Computed values

Within GGA-PBE, NbScO4 [P-4m2] (pressurized to 20 GPa) is found to have a V/N of 9.8 A^3/atom.
Within GGA-PBEsol, Ga10MoNb [R-3] is found to have a ΔHf of -0.15 eV atom⁻¹.
W3Ti [P2/m] was studied in EAM (force field), where its V/N equals 16.3 A^3/atom.
NbLaO4 [Cmmm] was studied in GGA-PBE, where its electron effective mass equals 0.84 mₑ.
NiCo2Si6 [I4/mmm] ([100] axis strained uniaxially by +2%) was studied in GFN1-xTB (tight binding) (remark: without LO-TO splitting), where its highest optical phonon frequency at Γ equals 370 cm^-1.
When SrS (Fm-3m) is measured, the volume is 27.14 Å³/atom (diffraction). Within LAK, rock-salt SrS is found to have a V/N of 28.1 A^3/atom.
Within GGA-PBEsol, LaH2F [P6/mmm] ([11-20] axis strained uniaxially by +1.6%) is found to have a V/N of 17.3 A^3/atom.
Within GGA-PBE, Al4C2Ge [R3m] is found to have a unit-cell parameter a of 3.230 angstrom, a c lattice constant of 33.92 angstrom, a theoretical density of 3.325 g/cm^3, an average nearest-neighbour interatomic distance of 2.139 angstrom, a shortest bond length from Ge to its first coordination sphere of 2.576 angstrom and a longest Ge–X distance (X = first-shell neighbor) of 2.576 angstrom.
Within GGA-PBE, L12 NbRu3 [Pm-3m] is found to have a density of electronic states g(E) within roughly 0.2 eV on either side of the Fermi level of 1.085 states/eV per atom and an avg. Fermi velocity vF of 5.006 10⁵ m/s.
Pb2Zn3Ag3 [Pmm2] was studied in r2SCAN meta-GGA, where its density of electronic states g(E) within roughly 0.2 eV on either side of the Fermi level equals 0.312 states/eV per atom.
Ti4C3N [R-3m] (+2.4% biaxial strain in the (0001) plane, other dimensions held) was studied in GGA-PBEsol, where its average nearest-neighbour interatomic distance equals 2.155 angstrom, its shortest bond length from N to its first coordination sphere equals 2.184 angstrom and its longest N–X distance (X = first-shell neighbor) equals 2.184 angstrom.
SnSb2Se2Te2 [R3m] was studied in DFT-LDA, where its ΔHf equals -0.21 eV atom⁻¹.